Simulation summary

Formula  Symmetry  Case  Method  Remark  Result  lab value
tetragonal CsO₂  I4/mmm  (001) plane strained biaxially by +1%  r2SCAN  -  lattice constant a 4.413 Å; lattice constant c 7.230 Å; density 3.890 g/cm³; mean distance to the nearest neighbour 1.869 Å; strain normal to the (001) plane -0.144 %  unstrained CsO2 (CaC2 type, I4/mmm): a = 6.29 Å (larger face-centred tetragonal cell); unstrained CsO2 (tetragonal, I4/mmm): density 3.8 g/cm³
Ba2 Bi1 O6 Ta1  Pmm2  +4.5% biaxial strain parallel to (100), zero out-of-plane strain  PET-OMAD-S (machine-learned potential)  -  energy relative to the unstrained cell 25.53 meV/atom; mean in-plane stress, positive in tension 4.730 GPa  -
AgNO2  Imm2  +1.2% uniaxial strain along [100]  rVV10  -  lowest optical phonon at the zone centre (negative if imaginary) 49.60 cm⁻¹  -
rhombohedral perovskite LaAlO₃  -  +2.4% strain along the [11̄00] axis, no transverse cell relaxation  LDA  -  energy relative to the unstrained cell 6.483 meV/atom; uniaxial stress, positive in tension 8.606 GPa  -
Mg1 S3 Zn2  Cm  Cm configuration  PET-OMat-S (machine-learned potential)  -  energy of formation -1.01 eV/atom  -
B1 RbF  -  -  PBEsol  without LO-TO splitting  top optical phonon 147 cm-1  highest zone-centre phonon 156 cm⁻¹ (far-infrared reflection)
hcp Mo  -  -  LDA (VWN)  -  density of states within about 0.2 eV of the Fermi level 1.289 states/eV per atom; mean Fermi velocity 5.221 10⁵ m/s  -
ordered Mg₀.₅Cd₀.₅GeO₃  R3  -  PBE  -  mean electron mass 0.25 m_e  -